Formula, Symmetry, System, Method, Remark, Result, experiment
1T-ZrSe2, P-3m1, after r2SCAN+rVV10 structural relaxation, G0W0 from r2SCAN, -, calculated band gap 1.2 eV, band gap = 1.2 eV
Ti2InC MAX phase, -, -, HSEsol, without LO-TO splitting, top optical phonon 671 cm⁻¹, -
Rb2Zn3(SeO3)4, P2_1/c, structure from r2SCAN relaxation, HSE, -, calculated band gap 5.6 eV, -
GaSb, -, -, "r2SCAN+rVV10, corrected for spin-orbit coupling", -, energy of formation -0.2 eV per atom, "formation enthalpy = -44 kJ/mol (zincblende, 298 K)"
rocksalt EuS, Fm-3m, -, r2SCANh, -, TO phonon at Γ 179 cm⁻¹, "zone-centre TO phonon = 178.4 cm⁻¹ (cubic, IR measurement)"
LaOBr, P4/nmm, -, PBE0, -, calculated least direct gap 6.19 eV, "optical gap = 5.35 eV (powder, diffuse reflectance edge)"
hexagonal P4O10, -, -, r2SCAN+D4, -, lattice constant a 9.991 Å; lattice constant c 13.420 Å, "a = 10.31, c = 13.3 Å (M-P2O5 (molecular lattice, P4O10 molecules), single crystal, X-ray diffraction)"
BeAlSiO4(OH), P2_1/c, -, HSEsol, -, volume 9 Å³ per atom, volume = 8.67 Å³/atom (diffraction)
IrSe2, Pnma, -, optB86b-vdW, -, energy of formation -0.3 eV per atom, -
cubic SrF2, Fm-3m, -, B3LYP, -, elastic constant C33 121 GPa; elastic constant C44 30.1 GPa; elastic constant C66 30.1 GPa, C44 = 31.7 GPa (single crystal)
Fe2P, P-62m, -, r2SCAN+rVV10, -, cohesive energy 4.80 eV per atom, -
CdCl2-type NiCl2, R-3m, -, vdW-DF-cx, -, lattice constant a 3.431 Å; lattice constant c 17.095 Å, a = 3.47 Å